According to HSEsol, the (10$\bar{1}$1) facet of rhombohedral Au$_2$AgZn$_4$ (#166) (slab thickness = 11.1 Å) has a workfunction of 4.08 eV.
At the r2SCAN+D3(BJ)+SOC level, the (010) facet of orthorhombic Mg$_4$La$_2$PtPd (#38) (slab thickness = 10.7 Å) shows a DOS within ~0.2 eV of E$_F$ of 0.693 states/eV per atom.
According to HSE06, Fe3Pt4In (Pmmm) has a computed band gap E$_g$ of 0.00 eV.
According to MS-B86bl, the (110) facet of cubic RhCoAl$_2$ (#225) (slab thickness = 16.4 Å) has a DOS within ~0.2 eV of E$_F$ of 0.368 states/eV per atom.
At the PET-MAD-S 1.6 (machine-learned potential) level, the (10$\bar{1}$1) facet of trigonal In$_2$Se (#164) (slab thickness = 8.9 Å) shows an E$_{surf}$ of 0.39 J m-2.
At the HSE06 level, monoclinic Cs$_3$IrF$_6$ (#12) shows a computed band gap E$_g$ of 4.50 eV.
At the r²SCAN level, a Sc substitutional on La (Sc$_{La}$) in tetragonal La$_2$RhCo$_3$As$_4$ (#115) (12.5% Sc substitution) shows a DOS within ~0.4 eV of E$_F$ of 0.543 states/eV per atom, a DOS spin polarization near E$_F$ of -0.77 % and a maximum local spin moment of 1.394 μ_B.
According to r2SCANh, a neutral Li interstitial in ZnCrPO5 (P-1) (32-atom cell) has a computed widest gap in the density of states around E$_F$ of 1.880 eV, a computed energy gap between occupied and unoccupied states of 0.274 eV, a total magnetic moment per cell of 1 μ_B and a maximum local spin moment of 3.101 μ_B.
At the vdW-DF-cx level, tetragonal MgPtGa$_3$ (#107) shows a DOS within ~0.2 eV of E$_F$ of 0.341 states/eV per atom.
According to SG4, a vanadium substitutional on Cu in C16 Al$_2$Cu (25% V substitution) has a DOS within ~0.4 eV of E$_F$ of 0.520 states/eV per atom.
At the r2SCAN+rVV10 level, trigonal Li$_2$ReI$_6$ (#162) (remark: not the ground state) shows a net magnetization of 0.33 μB/atom.
According to r²SCAN, the (100) facet of triclinic Ni$_8$SnAs$_2$ (#2) (slab thickness = 4.1 Å) has a computed band gap E$_g$ of 0.00 eV.
At the DD-r2SCANH level, a neutral Zn vacancy (V$_{Zn}$) (site 5 of 5) in monoclinic CdZn$_5$SSe$_5$ (#8) (periodic cell with 36 atoms) (remark: doubtful: the k-mesh, or the interpolation on it, may be too coarse) shows a total magnetic moment per cell of 2 μ_B and a maximum local spin moment of 0.230 μ_B.
At the r2SCAN+SOC level, a Pb substitutional on Ag (Pb$_{Ag}$) (next to 10 Ag and 2 Sn) in rhombohedral Ag$_5$Sn (#155) (sublattice concentration 1/20) (remark: doubtful: it includes the strain energy of another functional's geometry) shows a ΔE$_{sub}$ of 0.51 eV.
According to HSE06, an As substitutional on N (As$_{N}$) in tetragonal MgGeN$_2$ (#122) (sublattice concentration 1/20) has a computed widest gap in the density of states around E$_F$ of 2.911 eV and a computed energy gap between occupied and unoccupied states of 2.911 eV. When MgGeN2 (Pna21) is measured, the band gap is 4.28 eV (film, optical transmittance).
At the r²SCAN level, a Co substitutional on Ru (Co$_{Ru}$) in cubic Mo$_3$Ru (#223) (12.5% Co substitution) shows a unit-cell edge length a of 4.948 Å, a doped-site bond distance d$_{avg}$, averaged over the 12 nearest neighbours of 2.733 Å and a volume change per atom of -0.518 %.
At the GGA-PBEsol level, Cr substituting for Si in BaSi2 (P4332) (1 in 16) shows a maximum local spin moment of 3.261 μ_B.
At the r2SCAN+D3(BJ) level, monoclinic In$_6$TeS$_2$Se$_3$ (#8) shows a hole effective mass m$_h$* harmonically averaged over directions of 0.263 m_e.
At the mBEEF level, orthorhombic ScGaAlN$_3$ (#36) shows a computed widest gap in the density of states around E$_F$ of 3.442 eV and a computed energy gap between occupied and unoccupied states of 3.442 eV.
At the GGA-PBEsol level, Ba2GaSi3 (Fmmm) shows a DOS within ~0.4 eV of E$_F$ of 0.474 states/eV per atom.
According to r²SCAN, the (110) facet of tetragonal Ti$_8$Nb (#139) (slab thickness = 18.4 Å) has a mean nearest-neighbour distance of 2.835 Å, a slab thickness between the outermost nuclei of 16.30 Å and a shortest interatomic distance of 2.766 Å.
According to r2SCAN+rVV10, a neutral Mg vacancy (V$_{Mg}$) (next to 6 Mg and 8 Rh) in rhombohedral Mg$_3$TiRh$_4$ (#166) (periodic cell with 32 atoms) has a DOS within ~0.4 eV of E$_F$ of 0.435 states/eV per atom.
According to TM, Se substituting for S (site 1 of 8) in BeCdZn2S4 (Cm) (1 in 16) (remark: doubtful: it includes the strain energy of another functional's geometry) has a ΔE$_{sub}$ of 0.40 eV.
At the r²SCAN level, neutral Al on the Sr site (Al$_{Sr}$) in orthorhombic SrCaAuAl (#38) (pure-element reservoirs, 24-atom supercell) shows a formation energy of 0.70 eV.
At the r²SCAN level, an As substitutional on Si (As$_{Si}$) (site 1 of 2) in orthorhombic CaLaAgSi$_3$ (#69) (sublattice concentration 1/12) shows a ΔE$_{sub}$ of -0.20 eV.
At the PET-OMat-S+D3(BJ) (machine-learned potential) level, triclinic SnGeSe$_4$ (#1) shows an enthalpy of formation of -0.23 eV atom⁻¹.
At the r2SCAN+D3(BJ) level, a Hf substitutional on Zr (Hf$_{Zr}$) (site 2 of 3) in trigonal Zr$_3$S$_2$Te$_4$ (#156) (sublattice concentration 1/12) (remark: doubtful) shows a DOS within ~0.4 eV of E$_F$ of 0.197 states/eV per atom.
According to HSE06+D3(BJ), a neutral Se vacancy (next to 6 Sc) in ScSbSeTe2 (C2/m) (30-atom cell) has a DOS within ~0.4 eV of E$_F$ of 0.160 states/eV per atom.
At the GGA-PBEsol level, Ga substituting for Al (6-fold site) in Ca3Mg2Al7 (C2/m) (1 in 21) shows a unit-cell edge length a of 9.789 Å, a lattice constant b of 5.651 Å, a cell length c of 9.695 Å, a doped-site bond distance d$_{avg}$, averaged over the 6 nearest neighbours of 2.764 Å and a volume change per atom of -0.206 %.
According to HSE03, the (100) surface of Zr2Co2Au (P4/mbm) (6.9 Å film) has a computed band gap E$_g$ of 0.00 eV.
According to LDA, a neutral Zn vacancy (V$_{Zn}$) (9-fold site) in hexagonal BaMg$_6$Zn$_4$ (#187) (pure-element reservoirs, 33-atom supercell) (remark: doubtful: it includes the strain energy of another functional's geometry) has a formation energy of 0.88 eV.
According to rVV10, Sn5S8Se2 (C2/m) (remark: doubtful) has an electron band mass of 0.37 m_e.